First-principles data

Compound & Symmetry & Case & experiment & Functional & Remark & Result \\
\hline
AuCu3Zn4 & P4/mmm & +4.5% shear strain between [100] and [001] & - & r²SCAN & - & density of electronic states g(E) within roughly 0.2 eV on either side of the Fermi level 0.244 states/eV per atom; ΔE vs. the undeformed cell 7.403 meV atom⁻¹; shear stress 3.782 GPa \\
A15 niobium-tin & Pm-3n & under uniaxial strain of +0.8% in the [001] direction & - & GGA-PBEsol & - & density of electronic states g(E) within roughly 0.2 eV on either side of the Fermi level 1.372 states/eV per atom; ΔE vs. the undeformed cell -0.955 meV atom⁻¹; uniaxial stress σ (positive in tension) 0.220 GPa \\
Ti2Hf2N3 & I4/mmm & - & - & optPBE-vdW & - & density of electronic states g(E) within roughly 0.2 eV on either side of the Fermi level 0.595 states/eV per atom \\
Al4Nb2Sc & I4/mmm & using the ScW2Al4 cell parameters & - & r²SCAN & - & density of electronic states g(E) within roughly 0.2 eV on either side of the Fermi level 0.425 states/eV per atom \\
PbHgAg2S2TeSe & P1 & - & - & TASK & - & density of electronic states g(E) within roughly 0.2 eV on either side of the Fermi level 0.120 states/eV per atom \\
Pd3AgTa6 & Amm2 & - & - & r²SCAN & doubtful & density of electronic states g(E) within roughly 0.2 eV on either side of the Fermi level 0.590 states/eV per atom \\
Ti4Ru3In & P4/mmm & - & - & DFT-LDA & - & density of electronic states g(E) within roughly 0.2 eV on either side of the Fermi level 0.532 states/eV per atom \\
Sn2Ir2Zn & P-3m1 & using the MgIr2Sn2 cell parameters & - & GGA-PBEsol & - & density of electronic states g(E) within roughly 0.2 eV on either side of the Fermi level 0.481 states/eV per atom \\
ZrVCSi & P-3m1 & on the lattice of TiVCSi & - & rSCAN & - & density of electronic states g(E) within roughly 0.2 eV on either side of the Fermi level 0.378 states/eV per atom \\
TlCoCl3 & P63/mmc & -0.8% biaxial strain in the (10-10) plane & - & TM & - & density of electronic states g(E) within roughly 0.2 eV on either side of the Fermi level 0.385 states/eV per atom; near-E_F spin polarization -10.56 %; maximum spin magnetic moment on a single atom 2.441 μB \\
VCo2Al & Fm-3m & - & ordered moment = 0.92 μB (for Co) & SCAN+rVV10 & - & density of electronic states g(E) within roughly 0.2 eV on either side of the Fermi level 0.284 states/eV per atom; mean Fermi velocity ⟨v_F⟩ 3.563 10⁵ m/s; near-E_F spin polarization 97.39 %; maximum spin magnetic moment on a single atom 1.111 μB \\
Zr4CN3 & Pmmm & - & - & r2SCAN+SOC & - & density of electronic states g(E) within roughly 0.2 eV on either side of the Fermi level 0.310 states/eV per atom \\